First-principles data

Cd8S3Se4Te in P4/mmm by DFT (r2SCAN) => volume 22.8 Å³/atom
MnAl6 in Cmcm, -0.75% uniaxial strain along [001] by hybrid DFT (HSE06) => volume 14.9 Å³/atom
Ga$_{4}$InAsPSb$_{3}$ in #1 by MACE-MPA-0 (machine-learned potential) => volume 27.6 Å³/atom
Fe$_{3}$Sr$_{2}$O$_{5}$ in #65 by DFT-PBEsol => volume 12.9 Å³/atom
AlNi$_{12}$As$_{3}$ in #123 by r2SCAN+rVV10 => volume 11.0 Å³/atom
SnAl$_{2}$SrBa$_{2}$O$_{9}$ in #164, (0001) in-plane biaxial strain of +1.5% by DFT-PBEsol => volume 12.5 Å³/atom
SnPt$_{2}$Y in #194, uniaxial strain ∥ [1$\bar{1}$00]: +1.5% by PET-OMAD-S (machine-learned potential) => volume 19.8 Å³/atom
RhKSe$_{2}$ in #166, uniaxial strain ∥ [0001]: -2% by DFT (r2SCAN) => volume 22.6 Å³/atom
Fe$_{2}$SrO$_{6}$ in #162 by DFT (r2SCAN) (remark: not the ground state) => volume 12.4 Å³/atom
AlGaNi$_{2}$Sr in #119 by DFT (r2SCAN) => volume 17.6 Å³/atom
Zn$_{6}$SSe$_{2}$Te$_{3}$ in #6, (001) in-plane biaxial strain of +1.5% by DFT-PBEsol => volume 25.0 Å³/atom
BeCd$_{5}$Se$_{4}$Te$_{2}$ in #156 by DFT (r2SCAN) => volume 29.0 Å³/atom
K2CaCd2Te4 in C2/m by hybrid DFT (HSE06) => volume 35.6 Å³/atom
Sn$_{8}$Se$_{5}$STe$_{2}$ in #22 by PET-MAD-S 1.6 (machine-learned potential) => volume 28.4 Å³/atom
Ti6RhCu in I4/mmm by DFT (r2SCAN) => volume 15.8 Å³/atom
nickeline (NiAs) in #194, (0001) in-plane biaxial strain of +0.75% by DFT (r2SCAN) => volume 14.2 Å³/atom; vs lab value: unstrained NiAs (P63/mmc): volume 14.07 Å³/atom (diffraction)
Cr$_{2}$B$_{3}$ in #63, uniaxial strain ∥ [010]: +1% by BEEF-vdW => volume 7.9 Å³/atom; vs lab value: unstrained Cr2B3 (Cmcm): volume 8.10 Å³/atom (diffraction)
GaIn$_{3}$PAs$_{3}$ in #156, (0001) in-plane biaxial strain of +0.75% by DFT (r2SCAN) => volume 26.7 Å³/atom
CoW in #51 by PET-OMat-S (machine-learned potential) => volume 13.2 Å³/atom
AlGa$_{2}$In$_{2}$Sb$_{5}$ in #20 by DFT-PBEsol (remark: doubtful: it relaxed to a cell whose proportions differ from the given one's by over 8%) => volume 31.0 Å³/atom
AlGaCo in #131, uniaxial strain ∥ [001]: +3% by MACE-MPA-0 (machine-learned potential) => volume 15.0 Å³/atom
C$_{6}$H$_{8}$O$_{4}$ in #1 by r2SCAN+D3(BJ) => volume 8.7 Å³/atom; vs lab value: volume 9.21 Å³/atom (293 K, diffraction)
CaCoF5 in C2/m by SevenNet-0 (machine-learned potential) => volume 14.7 Å³/atom
Zr$_{4}$ZnC$_{2}$Bi in #187, (10$\bar{1}$0) in-plane biaxial strain of -1% by DFT-PBEsol => volume 17.1 Å³/atom